First-principles data

Crystal & Space group & System & Theory & Remark & Result & experiment \\
\hline
KLiWO4 & I-4 & - & vdW-DF3-opt2 & - & atomic volume 17 Å³/atom & - \\
SrAuZnGa & R3m & - & WC & - & frequency of the lowest Γ-point optical mode (negative values denote imaginary frequencies) 55.33 1/cm & - \\
TaMoS3Te & P3m1 & +1% biaxial strain in the (0001) plane & r²SCAN+D3(BJ) & - & frequency of the lowest Γ-point optical mode (negative values denote imaginary frequencies) 24.98 1/cm & - \\
Zr3GeO8 & Pmmm & - & WC & - & theoretical band gap 1.4 eV & - \\
ordered Ge0.125Si0.875 & Pm & - & GGA-PBEsol & - & atomic volume 20 Å³/atom & - \\
Ge2Sn3Si2C & Amm2 & - & PET-MAD-S 1.6 (machine-learned potential) & doubtful: the cell and its end members may not have kept one structure & ΔE_mix vs. Amm2 Ge2Si5C and Amm2 Ge2Sn5C 140.9 meV atom⁻¹ & - \\
wurtzite BeSe & P63mc & - & r²SCAN & - & unit-cell parameter a 3.643 Å; c-axis length 6.010 Å; theoretical density 4.231 g/cm3; mean distance to the closest neighbouring atom 2.236 Å; minimum first-shell distance around Be 2.236 Å; maximum first-shell Be–neighbour separation r_max 2.246 Å & BeSe (sphalerite, F-43m): density = 4.315 g/cm³ \\
ZrO2 & C2/m & - & HSE & - & theoretical lowest direct bandgap 6.119 eV & ZrO2 (monoclinic, P21/c): smallest direct gap = 5.3 eV (electron energy loss spectroscopy) \\
PtNiGeSi & Pmc21 & - & r²SCAN & - & electronic density of states near the Fermi level (within about 0.2 eV) 0.248 states/eV per atom & - \\
NaYIn2Cl6 & R3 & - & GGA-PBEsol & - & average electron effective mass 1.06 m₀ & - \\
ScAl2CNO & R-3m & ε_[11-20] = +1.5%, uniaxial & r²SCAN & - & frequency of the lowest Γ-point optical mode (negative values denote imaginary frequencies) 116.0 1/cm & - \\
SiGe4C & P3m1 & ε_[1-100] = +2.25%, uniaxial & r²SCAN+SOC & - & theoretical band gap 0.0 eV & - \\
V6C3N & R3 & - & r²SCAN+SOC & - & atomic volume 10 Å³/atom & - \\
Sc4SbGaN2 & P-6m2 & - & MS-PBEl & - & heat of formation -1.2 eV per atom & - \\
beta-Sn3N4 & - & - & DD-RSH-CAM & - & theoretical band gap 1.6 eV & Sn3N4 (Fd-3m): band gap = 1.6 eV (powder, soft X-ray absorption and emission spectroscopy) \\
CrTiSi3C5 & P3m1 & - & r²SCANh & - & theoretical band gap 0.8 eV & - \\